PdPtSi2 (space group Pmn21) by DFT-PBEsol → calculated band gap 0.00 eV
tetragonal Na2HgSiS4 (space group I-42m) by DFT-PBEsol → formation energy -0.78 eV/atom
hexagonal Ca-Rh-Sn compound CaRh3Sn2 (space group P6mm) by DFT-PBEsol → elastic constant C44 69.03 GPa, Drude plasma energy (mean over directions) 5.156 eV, Drude plasma energy (in the basal plane) 3.186 eV, Drude plasma energy (along c) 7.710 eV, resistivity times mean free path, ρλ (mean over directions) 11.90 10⁻¹⁶ Ω m², resistivity times mean free path, ρλ (in the basal plane) 26.44 10⁻¹⁶ Ω m²
orthorhombic Na2BrCl (space group Cmmm) by MS1 → volume 33.3 Å³/atom
Li2Al2SeS3 (space group C2) by DFT-r2SCAN → formation energy -1.43 eV/atom
Al4NAs2Sb (space group I-4) by SevenNet-l3i5+D3(BJ) (machine-learned potential) → lowest optical phonon at the zone centre (negative if imaginary) 96.38 cm⁻¹
triclinic HgAsAlSeTe3 (space group P1) by rev-vdW-DF2 (remark: doubtful) → hole mass (harmonic mean over directions) 0.570 m_e
tetragonal Ti-Ta-Nb-Ru compound TiTaNbRu3 (space group P4mm) by MACE-MPA-0 (machine-learned potential) (remark: without LO-TO splitting) → highest zone-center phonon frequency 267 cm-1
rhombohedral La-Pt-Sn compound LaPt2Sn (space group R-3m) by vdW-DF2 → formation energy -0.93 eV/atom
monoclinic cadmium mercury zinc sulfide Cd2HgZnS4 (space group Cm) by DFT-HSE06 (remark: without LO-TO splitting) → highest zone-center phonon frequency 311 cm-1
trigonal MgZn3S3Te (space group P3m1) by evGW@r²SCAN → calculated smallest direct gap 1.841 eV
ZnO (space group R3m) by vdW-DF2 → volume 13.0 Å³/atom; vs measured: ZnO (P63mc): volume 11.90 Å³/atom (298 K, diffraction)
hexagonal sodium beryllium antimonide NaBeSb (space group P-6m2) by rSCAN → calculated smallest direct gap 1.824 eV
orthorhombic Nd-Ni-Ga compound Nd2Ni2Ga (space group Immm) by HISS → calculated band gap 0.00 eV
orthorhombic nickel telluride NiTe5 (space group Cmmm), external pressure of 1.5 GPa by rVV10 → volume 29.1 Å³/atom
orthorhombic Al3AsSb2 (space group Imm2), external pressure of 4.5 GPa by DFT-r2SCAN → lowest optical phonon at the zone centre (negative if imaginary) 64.90 cm⁻¹, mean lattice thermal conductivity at 300 K 41.71 W/(m K), mean lattice thermal conductivity at 300 K with a single isotope of each element 42.60 W/(m K)